Within DFT-PBE, LaGaIn2O6 (R3) is found to have a formation energy per atom of -2.0 eV per atom.
Within DFT-PBE, Sr2HfSnO6 (P4/mmm) is found to have a formation energy per atom of -2.8 eV per atom.
Within optB88-vdW, InBN2 (R3m) (remark: doubtful: it includes the strain energy of another functional's geometry) is found to have a formation energy per atom of 0.1 eV per atom.
Within SevenNet-0+D3(BJ) (machine-learned potential), ZrHf2SiO8 (Pm) is found to have a formation energy per atom of -3.3 eV per atom.
Within DFT (LDA), PrFe2GaP (I4mm) (remark: doubtful) is found to have a formation energy per atom of -0.8 eV per atom.
In2GaAlSe6 (R3) was studied in DFT-PBE, where its formation energy per atom equals -0.5 eV per atom.
Cd6As3P (R-3m) was studied in DFT-PBEsol, where its formation energy per atom equals 0.1 eV per atom.
Within DFT-PBE, a sheet of SnBi2Te4 (remark: doubtful: it includes the strain energy of another functional's geometry) is found to have a formation energy per atom of -0.2 eV per atom.
Within PBE+D3, Li5AgCl6 (C2/m) (remark: doubtful: it includes the strain energy of another functional's geometry) is found to have a formation energy per atom of -1.7 eV per atom.
Within WC, Sb2TlP3 (P-6m2) is found to have a formation energy per atom of 0.3 eV per atom.
Within MS2, NaIF2 (R-3m) (remark: doubtful: it includes the strain energy of another functional's geometry) is found to have a formation energy per atom of -1.6 eV per atom.
Within PBE+U, Ag2MnI6O18 (P3) is found to have a formation energy per atom of -0.9 eV per atom.
In the lab, NaMgF3 (Pnma) shows a formation enthalpy of -1702 kJ/mol (powder, 298 K, precipitation calorimetry). sodium magnesium trifluoride (NaMgF3) (Pm-3m) was studied in DFT-PBEsol, where its formation energy per atom equals -3.2 eV per atom.
GeHfO4 (P-3m1) (P3m1 order with 38% unlike pairs) was studied in DFT-PBE (remark: doubtful: it includes the strain energy of another functional's geometry), where its formation energy per atom equals -2.2 eV per atom.
As measured, CdSiAs2 (I-42d) has a formation enthalpy of -74.5 kJ/mol. chalcopyrite CdSiAs2 (I-42d) was studied in SevenNet-l3i5+D3(BJ) (machine-learned potential), where its formation energy per atom equals -0.1 eV per atom.
ScGaN2 (R-3m) was studied in revPBE (remark: doubtful: it includes the strain energy of another functional's geometry), where its formation energy per atom equals -0.8 eV per atom.
CuTaCo2 (P4/mmm) was studied in DFT-PBEsol (remark: doubtful: it includes the strain energy of another functional's geometry), where its formation energy per atom equals -0.1 eV per atom.
Within PBE+U, Mg4FeAlO7 (P63/mmc) is found to have a formation energy per atom of -2.8 eV per atom.
Al6Se5S (Cm) was studied in r2SCAN+D4 (remark: doubtful: it includes the strain energy of another functional's geometry), where its formation energy per atom equals -0.9 eV per atom.
Within DFT-r2SCAN, Mg3CdZn2O6 (Pm) is found to have a formation energy per atom of -2.2 eV per atom.
La2MnNiO6 (Fm-3m) was studied in DFT-PBE, where its formation energy per atom equals -2.4 eV per atom.
Hf3Si3N8 (Imm2) was studied in DFT-PBE, where its formation energy per atom equals -1.0 eV per atom.
Within PW91, strontium nitride fluoride (Sr2NF) (R-3m) (remark: doubtful: it includes the strain energy of another functional's geometry) is found to have a formation energy per atom of -1.9 eV per atom.
Within DFT (LDA), Sr2TiHfO6 (P4mm) is found to have a formation energy per atom of -3.7 eV per atom.
Within DFT-PBE, LuVSi2 (Cmmm) is found to have a formation energy per atom of -0.6 eV per atom.
Experimentally, HfSiO4 (I41/amd) has a formation enthalpy of -2050 kJ/mol (powder, 298 K, drop solution calorimetry). Within DFT-PBE, HfSiO4 (R-3m) is found to have a formation energy per atom of -3.1 eV per atom.
Within DFT-PBE, inverse Heusler Mn2CoAl (F-43m) (remark: doubtful) is found to have a formation energy per atom of -0.3 eV per atom.
Hf2ZrTiSi4 (Pmm2) was studied in RPBE (remark: doubtful: it includes the strain energy of another functional's geometry), where its formation energy per atom equals -0.4 eV per atom.
Experimentally, TiCu (P4/nmm) has a formation enthalpy of -22.2 kJ/mol, or -0.115 eV/atom (powder, calorimetry). TiCu (P3m1) was studied in vdW-DF-C09 (remark: doubtful: it includes the strain energy of another functional's geometry), where its formation energy per atom equals 0.1 eV per atom.
Within PET-OMAD-S (machine-learned potential), SbBN2 (P3m1) is found to have a formation energy per atom of 0.3 eV per atom.
MgSc (R-3m) was studied in DFT-PBE, where its formation energy per atom equals 0.0 eV per atom.
Within DFT-PBE, ErCoTl4 (Cmcm) is found to have a formation energy per atom of 0.1 eV per atom.